Calculated properties

NbAs [I4_1md] by PBEsol → shear modulus (Hill average) 97.37 GPa, Young's modulus (Hill average) 247.1 GPa, elastic constant C11 294.5 GPa, elastic constant C12 153.5 GPa, elastic constant C13 121.8 GPa, elastic constant C33 237.2 GPa
HfSnS2Se2 [P-3m1], -0.5% isotropic strain within the (0001) plane by r2SCAN+D3(BJ) → calculated smallest direct gap 1.464 eV
SrAgP [P-6m2] by PBEsol → volume 23 Å³/atom; vs measured: SrAgP (P63/mmc): volume = 23.09 Å³/atom (diffraction)
NbRuRhAl [I-4m2] by PBEsol → elastic constant C13 200.8 GPa, elastic constant C33 301.9 GPa, elastic constant C44 102.9 GPa, Poisson's ratio (Hill average) 0.331, longitudinal speed of sound in a polycrystal 6.205 km/s, transverse speed of sound in a polycrystal 3.116 km/s
RbKBr2 [Fm-3m], cell parameters taken from RbKCl2 by HSE06 → calculated smallest direct gap 5.942 eV
Sr3In2As4 [C2/m] by r2SCAN+D3(BJ) → mean electron effective mass 0.32 m_e
shandite-type Ni3In2Se2, at a pressure of 8 GPa by SevenNet-0 (machine-learned potential) → volume 16 Å³/atom
Zn9AlGa2 [P-1] by PET-OMat-S (machine-learned potential) (remark: doubtful: it relaxed to a cell whose proportions differ from the given one's by over 8%) → volume 16 Å³/atom
Au2GaSb [R-3m] by PBEsol → resistivity times mean free path, ρλ (mean over directions) 7.714 10⁻¹⁶ Ω m², resistivity times mean free path, ρλ (in the basal plane) 8.723 10⁻¹⁶ Ω m², resistivity times mean free path, ρλ (along c) 6.264 10⁻¹⁶ Ω m², Poisson's ratio (Hill average) 0.413, longitudinal speed of sound in a polycrystal 3.198 km/s, transverse speed of sound in a polycrystal 1.232 km/s
HfSnO4 [Cmmm], at a pressure of 7.5 GPa by r2SCAN → longest distance from O to its first shell of neighbours 2.061 Å, change in volume -3.145 %
TaAu [P4/mmm] by PBEsol → density of states within about 0.2 eV of the Fermi level 0.689 states/eV per atom, mean Fermi velocity 6.164 10⁵ m/s, Drude plasma energy (mean over directions) 6.885 eV, Drude plasma energy (in the basal plane) 7.594 eV, Drude plasma energy (along c) 5.181 eV, resistivity times mean free path, ρλ (mean over directions) 7.457 10⁻¹⁶ Ω m²
RhPtNiAl3 [P3m1], -3% biaxial strain in the (0001) plane by BEEF-vdW → density of states within about 0.2 eV of the Fermi level 0.515 states/eV per atom, energy relative to the unstrained cell 27.33 meV/atom, mean in-plane stress, positive in tension -10.75 GPa